First-principles data

Q: What does SCAN give for cadmium chloride (space group R-3m) (on the lattice of CdBr2)?
A: The theoretical bandgap energy is 3.93 eV.
In experiments on unstrained CdCl2 (R-3m), the band gap is 6.4 eV (single crystal, near-normal-incidence reflectance).

Task: estimate the MACE-MPA-0 (machine-learned potential) result for TaMo2CrN4 (space group P3m1).
Answer: elastic stiffness coefficient c44 148.8 GPa, Voigt-Reuss-Hill Poisson ratio ν_VRH 0.303, aggregate compressional wave velocity VP 7.565 km/s, vt (polycrystal) 4.023 km/s and Debye temperature ΘD from the average sound velocity 621.9 K